Be1 P4 Zn1 (P2_1/c)
functional: DFT-HSE06
calculated least direct gap: 1.86 eV

CaTa2O6 (Pbcn)
functional: DFT-HSE06
calculated least direct gap: 6.05 eV
calculated band gap with spin-orbit coupling: 5.95 eV
experimental value: CaTa2O6 (phase not stated): band gap = 4.0 eV

orthorhombic niobium oxyphosphate
functional: DFT-HSE06
calculated least direct gap: 3.76 eV

Ag1 Cu2 P1 S4 (Pmn2_1)
functional: DFT-HSE06
calculated least direct gap: 2.60 eV

Al4GeO8 (P21/c)
functional: DFT-HSE06
calculated least direct gap: 5.85 eV
calculated band gap with spin-orbit coupling: 5.84 eV

ordered InSb0.5As0.5 (P2_12_12_1)
functional: r²SCAN+rVV10
calculated least direct gap: 0.45 eV
experimental value: InSb0.5As0.5 (alloy, zinc blende, F-43m): band gap = 0.11 eV (film, 5 K, magneto-infrared transmission)

MgBe3TeSe3 (Pmn21)
functional: DFT-HSE06
calculated least direct gap: 3.85 eV

Ge1 O6 Sr2 Ti1 (Fm-3m)
functional: HSEsol
calculated least direct gap: 4.51 eV
calculated band gap with spin-orbit coupling: 4.50 eV
density: 5.87 g/cm³
energy above competing phases: -2 meV/atom

pyrite-type silica (Pa-3)
functional: DFT-HSE06
calculated least direct gap: 6.46 eV
experimental value: SiO2 (P42/mnm): optical gap = 8.75 eV (single crystal, 290 K, optical absorption threshold)

Cs2HgRu(CN)6 (Fm-3m)
functional: DFT-HSE06
calculated least direct gap: 5.55 eV
calculated band gap with spin-orbit coupling: 5.39 eV

Ge2 O7 V2 (C2/c)
functional: r²SCAN+U
calculated least direct gap: 1.96 eV
calculated band gap with spin-orbit coupling: 1.95 eV

SrGeN2 (I-42d)
functional: DFT-HSE06
calculated least direct gap: 3.91 eV
calculated band gap with spin-orbit coupling: 3.91 eV